First-principles data

Al2NiRu (space group P4/mmm, tetragonal), +4.5% shear deformation between [100] and [001] | TPSS | theoretical E_gap 0.0 eV
Sn4C3Ge (space group R3m, rhombohedral) | LDA | theoretical E_gap 0.0 eV
γ-copper(I) iodide, at 8 GPa | GW (G0W0@PBE) | theoretical E_gap 2.1 eV; vs expt.: CuI (sphalerite, F-43m) at ambient pressure: band gap 2.95 eV (298 K, direct)
GaNaSeTe (space group P3m1, trigonal), fixed InGaSeTe cell | PBE+D3(BJ) | theoretical E_gap 0.0 eV
GeSi3 (space group P-4m2, tetragonal), biaxially strained by -3% in the (001) plane | HSE06 | theoretical E_gap 0.6 eV
LaYPt4Ga4 (space group P4mm), +1% biaxial strain in the (001) plane | PBE | theoretical E_gap 0.0 eV
Sn2GeSeTe2 (space group P3m1, trigonal) | PBEsol | theoretical E_gap 0.2 eV
TiLa2CaO6 (space group P21/c, monoclinic) | PBEsol | theoretical E_gap 3.2 eV
ZrO2 (zirconia) (space group Pnma, orthorhombic), fixed TiO2 cell | B3LYP | theoretical E_gap 6.5 eV; vs expt.: unstrained ZrO2 (phase not stated): band gap 5.8 eV
InCuPb2 (space group P4/mmm, tetragonal) | LDA | theoretical E_gap 0.0 eV
In3Sc4N7 (space group C2/m, monoclinic), ε_[010] = +1%, uniaxial | HSE06 | theoretical E_gap 2.6 eV
Sb4S3Se3 (space group Pm), -0.5% uniaxial strain along [010] | HSE06 | theoretical E_gap 1.4 eV; vs expt.: Sb4S3Se3 (alloy, Pnma): band gap 1.33 eV (nanostructure, optical absorption)